Computed values

Hf2NbPd9 in P4/mmm; r2SCAN meta-GGA; site moments (Nb) 0.79 μB
CeLiI3 in P2_1/m, no. 11; r2SCAN+U; site moments (Ce) 1.45 μB
MnSc6As2 in P-62m, no. 189; r2SCAN meta-GGA; site moments (Mn) -3.28 μB
IrCuNaBr6 in P-31c, no. 163; r2SCAN+rVV10; site moments (Cu) 0.43 μB; site moments (Ir) 0.13 μB; site moments (Br) 0.05 μB
Pt6PdNi5 in Immm, no. 71; r2SCAN meta-GGA; site moments (Pd) 0.24 μB
Cr3MnGa2 in P4mm; r2SCAN meta-GGA; site moments (Mn) 3.47 μB
MgFePdPt in F-43m; r2SCAN meta-GGA; site moments (Fe) 3.43 μB; site moments (Pd) 0.15 μB; site moments (Pt) 0.25 μB
RhInSbO6 in P-31c, no. 163; r2SCAN meta-GGA; site moments (Rh) 0.47 μB; site moments (O) 0.07 μB
ZrU2Tl2Se6 in C2/m, no. 12; r2SCAN+rVV10; site moments (U) 2.51 μB; site moments (Zr) 0.22 μB
NpIr2 in Fd-3m; r2SCAN meta-GGA; site moments (Np) 3.59 μB; site moments (Ir) -0.20 μB [experiment: ordered moment 0.6 μB (polycrystal, for Np, 237Np Mössbauer hyperfine field)]
Am2MnSbO7 in Imma, no. 74; r2SCAN+U; site moments (Mn) 3.70 μB
cubic inverse Heusler SnRhMn2 in F-43m, no. 216; r2SCAN meta-GGA; site moments (Sn) 0.03 μB
Co2Ni3Rh2 in C2/m; r2SCAN meta-GGA; site moments (Co) 2.14 μB; site moments (Rh) 0.77 μB
CrCs2F6 in Fm-3m, no. 225; r2SCAN+U; site moments (Cr) 1.63 μB
Fe6Sc12Sb in Im-3, no. 204; r2SCAN meta-GGA; site moments (Sc) -0.20 μB; site moments (Fe) 2.00 μB
RuNiY6 in Pmc2_1, no. 26; r2SCAN meta-GGA; site moments (Ni) 0.04 μB